## Pb₂ZrTiO₆ [#123], at 6 GPa
DFT-r2SCAN results
a-axis length: 4.029 Å
cell length c: 7.979 Å
mass density: 8.325 g/cm3
average nearest-neighbor distance ⟨dNN⟩: 2.129 Å
shortest Pb nearest-neighbour distance: 2.763 Å
distance from Pb to its farthest first-shell neighbor: 2.909 Å

## IrTe2 [P-3m1]
r²SCAN+D3(BJ) results
a-axis length: 3.938 Å
cell length c: 5.409 Å
mass density: 10.23 g/cm3
average nearest-neighbor distance ⟨dNN⟩: 2.654 Å
shortest Te nearest-neighbour distance: 2.654 Å
distance from Te to its farthest first-shell neighbor: 2.654 Å
lab value: a = 3.933, c = 5.39 Å (shuangfengite), density 10.3 g/cm³ (X-ray density)

## WMo₃Se₃S₃Te₂ [#6], +4.5% isotropic strain within the (001) plane
PBE+D3(BJ) results
a-axis length: 5.904 Å
lattice parameter b: 3.430 Å
cell length c: 12.68 Å
mass density: 6.853 g/cm3
average nearest-neighbor distance ⟨dNN⟩: 2.514 Å
shortest Mo nearest-neighbour distance: 2.435 Å

## W2C [Pbcn]
DFT-PBE results
a-axis length: 4.750 Å
lattice parameter b: 6.102 Å
cell length c: 5.231 Å
mass density: 16.63 g/cm3
average nearest-neighbor distance ⟨dNN⟩: 2.115 Å
shortest C nearest-neighbour distance: 2.115 Å
lab value: a = 4.719, b = 6.017, c = 5.181 Å (single crystal, single-crystal X-ray diffraction, on the paper's own axes); W2C (hexagonal): density 17.15 g/cm³ (X-ray)

## Ba-122 (BaFe₂As₂)
DFT-PBE results
remark: doubtful
a-axis length: 3.964 Å
cell length c: 12.58 Å
mass density: 6.701 g/cm3
average nearest-neighbor distance ⟨dNN⟩: 2.538 Å
shortest As nearest-neighbour distance: 2.320 Å
distance from As to its farthest first-shell neighbor: 2.320 Å
lab value: a = 3.962, c = 13.017 Å (tetragonal ThCr2Si2-type, powder, 297 K, X-ray diffraction)

## Ge₈SSe₃Te₄ [#6], +2.4% [010] uniaxial strain
rev-vdW-DF2 results
a-axis length: 8.587 Å
lattice parameter b: 4.151 Å
cell length c: 11.64 Å
mass density: 5.446 g/cm3
average nearest-neighbor distance ⟨dNN⟩: 2.630 Å
shortest S nearest-neighbour distance: 2.413 Å

## CuSn4 [Ccce], -3% biaxial strain in the (010) plane
DFT-PBEsol results
a-axis length: 6.100 Å
cell length c: 6.092 Å

## MgZn₂O₃ [#156], P3m1 chemical order, 33% hetero-pairs
DFT-PBE results
a-axis length: 3.291 Å
cell length c: 15.71 Å
mass density: 4.576 g/cm3
average nearest-neighbor distance ⟨dNN⟩: 1.996 Å

## NbTi₃Si₂Ge₂ [#6], +1.5% isotropic strain within the (001) plane
DFT-PBE results
a-axis length: 4.648 Å
lattice parameter b: 3.692 Å
cell length c: 7.453 Å
mass density: 5.687 g/cm3
average nearest-neighbor distance ⟨dNN⟩: 2.597 Å
shortest Ge nearest-neighbour distance: 2.634 Å

## Ga5AlN6 [R3]
DFT-PBE results
a-axis length: 5.547 Å
cell length c: 15.63 Å
mass density: 5.498 g/cm3
average nearest-neighbor distance ⟨dNN⟩: 1.940 Å

## Nb₂AsP [#8], +1% [001] uniaxial strain
DFT-PBEsol results
a-axis length: 11.90 Å
lattice parameter b: 3.370 Å
cell length c: 10.22 Å
mass density: 7.395 g/cm3
average nearest-neighbor distance ⟨dNN⟩: 2.541 Å
shortest As nearest-neighbour distance: 2.586 Å

## GaAlPAs [Pmm2], +1% biaxial strain in the (001) plane
DFT-PBEsol results
a-axis length: 3.976 Å
lattice parameter b: 3.977 Å
cell length c: 16.49 Å
mass density: 3.870 g/cm3
average nearest-neighbor distance ⟨dNN⟩: 2.407 Å
shortest P nearest-neighbour distance: 2.387 Å

## MnFe₇ [#65], +1% isotropic strain within the (010) plane
DFT-PBEsol results
a-axis length: 2.805 Å
lattice parameter b: 3.898 Å
cell length c: 15.98 Å
mass density: 8.475 g/cm3
average nearest-neighbor distance ⟨dNN⟩: 2.401 Å
shortest Mn nearest-neighbour distance: 2.401 Å

## Ti₄PtSi₃ [#6], -3% [001] uniaxial strain
DFT-PBE results
a-axis length: 5.101 Å
lattice parameter b: 3.759 Å
cell length c: 6.486 Å
mass density: 6.287 g/cm3
average nearest-neighbor distance ⟨dNN⟩: 2.521 Å
shortest Pt nearest-neighbour distance: 2.451 Å

## α-CsPbI₃ [#221], at 1 GPa
DFT-PBEsol results
a-axis length: 6.159 Å
mass density: 5.122 g/cm3
average nearest-neighbor distance ⟨dNN⟩: 3.335 Å
shortest I nearest-neighbour distance: 3.080 Å
distance from I to its farthest first-shell neighbor: 3.080 Å
(V − V0)/V0: -4.923 %
lab value: CsPbI3 (cubic perovskite, Pm-3m) at ambient pressure: a = 6.289 Å

## LaGaO3 [Imma], -0.75% uniaxial strain along [001]
DFT-PBE results
a-axis length: 5.550 Å
lattice parameter b: 7.891 Å
cell length c: 5.556 Å
mass density: 7.006 g/cm3
average nearest-neighbor distance ⟨dNN⟩: 2.078 Å
shortest La nearest-neighbour distance: 2.376 Å
lab value: unstrained LaGaO3 (perovskite, Pnma): density 7.208 g/cm³ (from unit-cell volume)

## CoAuSi₄ [#166], -0.8% isotropic strain within the (10-10) plane
DFT-PBE results
a-axis length: 3.926 Å
cell length c: 20.69 Å
mass density: 6.696 g/cm3
average nearest-neighbor distance ⟨dNN⟩: 2.348 Å
shortest Co nearest-neighbour distance: 2.273 Å
distance from Co to its farthest first-shell neighbor: 2.379 Å

## ZnGeN₂ [#187]
PBE+D3(BJ) results
a-axis length: 3.253 Å
cell length c: 5.652 Å
mass density: 5.324 g/cm3
average nearest-neighbor distance ⟨dNN⟩: 1.878 Å

## VSe₂ [#205], at 3 GPa
DFT-PBEsol results
a-axis length: 6.064 Å
mass density: 6.223 g/cm3
average nearest-neighbor distance ⟨dNN⟩: 2.511 Å
average distance from the V site to its 6 nearest neighbors: 2.525 Å

## altaite (PbTe)
DFT-PBEsol results
a-axis length: 6.443 Å
mass density: 8.314 g/cm3
average nearest-neighbor distance ⟨dNN⟩: 3.222 Å
lab value: a = 6.452 Å (300 K), density 8.16 g/cm³ (300 K)

## Ti₃VSi₄ [#6], at 5 GPa
DFT-PBEsol results
a-axis length: 4.875 Å
lattice parameter b: 3.584 Å
cell length c: 6.263 Å
mass density: 4.657 g/cm3
average nearest-neighbor distance ⟨dNN⟩: 2.427 Å
shortest Ti nearest-neighbour distance: 2.479 Å

## Sc₂LaAlO₆ [#146], at 3 GPa
DFT-PBE results
a-axis length: 5.395 Å
cell length c: 14.32 Å
mass density: 4.856 g/cm3
average nearest-neighbor distance ⟨dNN⟩: 2.023 Å
shortest Al nearest-neighbour distance: 1.955 Å
distance from Al to its farthest first-shell neighbor: 2.005 Å

## Li7Sn2 [Cmmm], +1% uniaxial strain along [010]
DFT-r2SCAN results
a-axis length: 9.746 Å
lattice parameter b: 13.90 Å
cell length c: 4.701 Å
mass density: 2.983 g/cm3
average nearest-neighbor distance ⟨dNN⟩: 2.737 Å
shortest Sn nearest-neighbour distance: 2.820 Å
lab value: Li7Sn2 (Cmmm): a = 9.8, b = 13.8, c = 4.75 Å (diffraction, on the paper's own axes); unstrained Li7Sn2 (Ge2Li7 type, Cmmm): density 2.99 g/cm³

## LiZnVS₄ [#82], at 0.5 GPa
DFT-PBE results
a-axis length: 5.630 Å
cell length c: 9.983 Å
mass density: 2.640 g/cm3
average nearest-neighbor distance ⟨dNN⟩: 2.229 Å
average distance from the V site to its 4 nearest neighbors: 2.161 Å